Simulation summary

Cd5Se4Te (I-4m2) by PBEsol -> formation energy -0.51 eV per atom
hafnium silicate (HfSiO4) (F-43m) by PBEsol (remark: doubtful) -> hole mass (harmonic mean over directions) 1.950 m_e
Si5C4Ge (Cm), +0.5% uniaxial strain along [100] by PBEsol -> lattice constant a 10.84 Å, lattice constant b 3.157 Å, lattice constant c 8.030 Å, density 3.616 g/cm³, mean distance to the nearest neighbour 1.943 Å, shortest distance from Si to its first shell of neighbours 1.889 Å
CrMo2N4Nb (P2/m), +2.25% uniaxial strain parallel to [100] by SCAN -> net magnetic moment 0.00 μB per atom
Hg2STe (P3m1), +1% uniaxial strain parallel to [0001] by Stillinger-Weber (force field) -> volume 29.1 Å³ per atom
LaTe3 (Cmcm), +2% uniaxial strain along [010] by PBE+D3(BJ) -> density of states within about 0.2 eV of the Fermi level 0.229 states/eV per atom, energy relative to the unstrained cell 1.925 meV/atom, uniaxial stress, positive in tension 0.996 GPa
tin disulfide (SnS2), isolated sheet, +3% equibiaxial in-plane strain by PW91 (remark: without LO-TO splitting) -> highest zone-center phonon frequency 327 cm⁻¹
CCrMo3N3 (Pm), pressure: 6 GPa by SCAN -> density of states within about 0.2 eV of the Fermi level 0.511 states/eV per atom
WGeSi (I4mm) by PBE -> density of states within about 0.2 eV of the Fermi level 0.179 states/eV per atom, mean Fermi velocity 4.717 10⁵ m/s
CoPdPt2Si8 (R-3m) by PBE -> density of states within about 0.4 eV of the Fermi level 0.221 states/eV per atom
orthorhombic germanium monosulfide, +1.2% (100) biaxial strain by rev-vdW-DF2 -> lowest optical phonon at the zone centre (negative if imaginary) 45.79 cm⁻¹
C2CaCdO6 (R-3) by PBE -> hole mass (harmonic mean over directions) 2.148 m_e
GdFeO3-type barium zirconium sulfide, -3% (010) biaxial strain by HSE06@PBE -> calculated smallest direct gap 1.877 eV [expt.: unstrained BaZrS3 (perovskite, Pnma): band gap = 1.73 eV (direct, UV-Vis and photoluminescence)]
Heusler Co2MnSi, pressure: 7.5 GPa by WC -> calculated band gap 0.00 eV [expt.: Co2MnSi (full-Heusler, Fm-3m) at ambient pressure: band gap = 0 eV (metallic, no gap)]
MoSi8Ti2Zr (C222) by PW91 -> density of states within about 0.4 eV of the Fermi level 0.347 states/eV per atom
GeSi (Pnma), +2% uniaxial strain parallel to [010] by PBE0 -> calculated smallest direct gap 1.317 eV
four-layer hexagonal barium ruthenate, +1% (0001) biaxial strain by CHGNet 0.3.0 (machine-learned potential) -> volume 14.2 Å³ per atom [expt.: unstrained BaRuO3 (R-3m): volume = 13.78 Å³/atom (diffraction)]
defect chalcopyrite zinc gallium selenide (I-4), -1% (001) biaxial strain by PET-OMat-S (machine-learned potential) -> volume 24.9 Å³ per atom
anatase TiO2 (I41/amd), +3% biaxial strain in the (001) plane by CHGNet 0.3.0+D3(BJ) (machine-learned potential) -> energy relative to the unstrained cell 15.66 meV/atom, mean in-plane stress, positive in tension 7.287 GPa
BN2Sc (P3m1) by SevenNet-l3i5 (machine-learned potential) -> formation energy -0.81 eV per atom
NiPt (R-3m), spin polarisation off by PBEsol (remark: doubtful) -> density of states within about 0.4 eV of the Fermi level 1.827 states/eV per atom
Hg3S2Se (R3) by PET-MAD-S 1.6+D3(BJ) (machine-learned potential) (remark: without LO-TO splitting) -> highest zone-center phonon frequency 273 cm⁻¹
AgKO (R3m) by MACE-MPA-0 (machine-learned potential) (remark: without LO-TO splitting) -> highest zone-center phonon frequency 303 cm⁻¹
Mo2SeS3 (P3m1), +0.8% biaxial strain in the (0001) plane by rev-vdW-DF2 -> mean electron effective mass 0.65 electron masses